First-principles data

GGA-PBE predicts that the Y$_2$ScInN$_4$ (010) surface in Cm (5.1 Å thin film) has a WF of 3.84 eV.
GGA-PBE predicts that Bi$_2$FeAlO$_6$ in R3 has an a of 5.549 Å, a c of 13.87 Å, a mass per unit volume of 8.036 g/cm^3, a mean distance to the closest neighbouring atom of 2.009 Å and a Bi–neighbour distance averaged over the 6 closest atoms of 2.407 Å.
MACE-MPA-0 (machine-learned potential) gives substitutional Au on the Pt site in BaPtSi in P2$_1$3 (sublattice concentration 1/8) a ΔE$_{sub}$ of 1.14 eV.
GGA-PBEsol gives a two-dimensional crystal of CrBr$_3$ an a of 6.293 Å, a mean distance to the closest neighbouring atom of 2.479 Å, a thickness d from the bottommost to the topmost atom of 2.838 Å and a Br–neighbour distance averaged over the 2 closest atoms of 2.479 Å.
PBE+D3(BJ) predicts that CdZnCl$_4$ in C2/m has an a of 11.84 Å, a lattice constant b of 3.691 Å, a c of 6.458 Å, a mass per unit volume of 3.829 g/cm^3, a mean distance to the closest neighbouring atom of 2.511 Å and a conventional unit cell angle β of 100.9 °.
GW (G0W0@PBE) gives GaAlAsSb in Pmm2 a calculated E$_{gap}$ of 0.77 eV.
r²SCAN gives the MnPd$_2$Li (110) surface in Fm$\bar{3}$m (4.3 Å thin film) a degree of spin polarisation around E$_F$ of -7.55 % and a maximum local spin moment of 4.163 Bohr magnetons.
GGA-PBEsol gives the B1 NbC (110) surface (6.3 Å thin film) an electronic DOS in a window of about ±0.2 eV centered on the Fermi energy of 0.409 states/eV per atom.
vdW-DF-cx gives the (11-20) surface of nickeline (NiAs) in P63/mmc (7.3 Å film) an electronic DOS in a window of about ±0.4 eV centered on the Fermi energy of 0.635 states/eV per atom.
GGA-PBEsol predicts that Al$_2$NP in P3m1 has an a of 3.459 Å and a c of 5.768 Å.
PET-MAD-S 1.6 (machine-learned potential) gives ZrPbH$_3$ in Cmcm a Γ-point frequency of the computational cell's topmost phonon branch of 1505 1/cm.
SevenNet-0 (machine-learned potential) gives Bi$_2$VSbO$_8$ in P$\bar{1}$ a B$_0$ of 102 GPa.
PBE0@PBE predicts that Na$_3$BiO$_4$ in P2/c (remark: doubtful) has a calculated largest spacing between adjacent energy levels near the Fermi level of 3.327 eV. Measurements on it find a band gap of 2.61 eV (monoclinic, powder).
r²SCAN gives substitutional Ge on the Ga site (site 1 of 2) in GaAl$_3$N$_4$ in Cm (sublattice concentration 1/4) a calculated largest spacing between adjacent energy levels near the Fermi level of 3.591 eV and a calculated gap between the highest occupied and lowest unoccupied levels of 0.000 eV. In experiments on Al0.75Ga0.25N (alloy, wurtzite, P63mc), the band gap is 5.25 eV (film, 300 K, deep-UV photoluminescence).
PBE+D3 predicts that the CdO (110) surface in F$\bar{4}$3m (10.9 Å thin film) has an IP of 5.58 eV.
GGA-PBE predicts that Sn in Cmce has an electronic DOS in a window of about ±0.4 eV centered on the Fermi energy of 0.562 states/eV per atom.